tetragonal C2MnNi4Si [I4/mcm, #140] by DFT-PBE → magnetic moment per atom 0.4 μB/atom
OZn by Tersoff (force field) (remark: without LO-TO splitting) → highest Γ-point phonon frequency 662 cm^-1 [measured: highest zone-centre phonon = 552 cm⁻¹ (the silent B1 mode, at 10 K, by inelastic neutron scattering, on a single crystal)]
SrSnTi2O6 [P4/mmm], at 8 GPa by hybrid DFT (HSE06) → calculated E_gap 2.5 eV
monoclinic Al3B2GaP6 [Cm, #8], (100)-plane biaxial strain: -1.5% by PET-MAD-S 1.6 (machine-learned potential) → energy difference ΔE with respect to the unstrained lattice 4.940 meV/atom, direction-averaged in-plane stress σip (positive for tension) -3.109 GPa
rhombohedral CdTi [R-3m, #166] by DFT-PBE (remark: doubtful: it includes the strain energy of another functional's geometry) → ΔHf 0.1 eV/atom
NTi, at p = 6 GPa by DFT-PBE → DOS within ~0.2 eV of EF 0.412 states/eV per atom, mean Fermi speed 7.192 10⁵ m/s
SiSe2 [Pa-3], on the lattice of SiS2 by DFT (LDA) → DOS within ~0.4 eV of EF 0.268 states/eV per atom
tetragonal AsBiGa2 [P-4m2, #115] by DFT (r2SCAN) → cell volume per atom 27 Å³/atom
orthorhombic NbO10Ta3 [Pmm2, #25], (001)-plane biaxial strain: +0.5% by DFT-PBE → unit cell dimension a 3.877 Å, lattice constant b 7.458 Å, lattice parameter c 6.215 Å, crystal density 7.354 g cm⁻³, mean nearest-neighbour (NN) spacing 1.945 Å, shortest center-to-vertex distance in the Ta coordination polyhedron 1.928 Å
hexagonal CGe [P6_3/mmc, #194], at p = 1 GPa by r2SCAN+D3(BJ) → unit cell dimension a 3.207 Å, lattice parameter c 7.040 Å, crystal density 4.483 g cm⁻³, mean nearest-neighbour (NN) spacing 1.851 Å, shortest center-to-vertex distance in the Ge coordination polyhedron 1.851 Å, longest Ge–neighbour distance in the first coordination sphere 1.851 Å
cubic Ag2CdMg [Fm-3m, #225] by PET-OMat-S (machine-learned potential) (remark: without LO-TO splitting) → highest Γ-point phonon frequency 194 cm^-1
AlN, (0001)-plane biaxial strain: -1.6% by PBEsol+D3(BJ) → energy difference ΔE with respect to the unstrained lattice 7.960 meV/atom, direction-averaged in-plane stress σip (positive for tension) -7.867 GPa
tetragonal AlGaIn2P4 [I-4, #82], (100)-plane biaxial strain: -1% by PET-MAD-S 1.6 (machine-learned potential) → energy difference ΔE with respect to the unstrained lattice 1.307 meV/atom, direction-averaged in-plane stress σip (positive for tension) -0.984 GPa
monoclinic MgO8Zn7 [Pm, #6], -1.6% [010] uniaxial strain by r2SCAN+D3(BJ) → electron effective mass m* 0.21 m_e
tetragonal As2Ta [I4/mmm, #139] by DFT-PBEsol → crystal density 11.19 g cm⁻³, mean nearest-neighbour (NN) spacing 2.760 Å, unit cell dimension a 3.397 Å, lattice parameter c 8.504 Å, average distance from the As site to its 8 nearest neighbors 2.790 Å [measured: As2Ta (NbAs2 type, C2/m): density = 10.34 g/cm³ (X-ray density, X-ray diffraction)]
monoclinic Ge7Sn [Cm, #8] by SCAN → DOS within ~0.2 eV of EF 0.019 states/eV per atom
ScAlO3 [Pm-3m] by DFT (r2SCAN) → crystal density 4.238 g cm⁻³, mean nearest-neighbour (NN) spacing 1.954 Å, unit cell dimension a 3.609 Å, shortest Al–X distance (X any atom) 1.804 Å [measured: ScAlO3 (perovskite, Pnma): density = 4.28 g/cm³]
L12 LaPd3 by revPBE → mean Fermi speed 7.131 10⁵ m/s
trigonal Cd3Se2Te [P3m1, #156], +3.6% shear, axes [1-100] and [11-20] by DFT-PBEsol → calculated E_gap 0.0 eV
orthorhombic MoS9W2 [Cmmm, #65] by DFT-PBE → DOS within ~0.4 eV of EF 0.618 states/eV per atom
Ta3V3GaGe [R3], at 20 GPa by DFT-PBE → calculated E_gap 0.0 eV
monoclinic Ge2N4Si [P2_1/m, #11] by DFT-PBE → cell volume per atom 12 Å³/atom
cubic SnTh [Pm-3m, #221] by PBEsol+SOC → ΔHf -0.5 eV/atom
GaAlPAs [P3m1], -0.5% biaxial strain in the (0001) plane by DFT-PBEsol (remark: doubtful) → static dielectric constant κ 12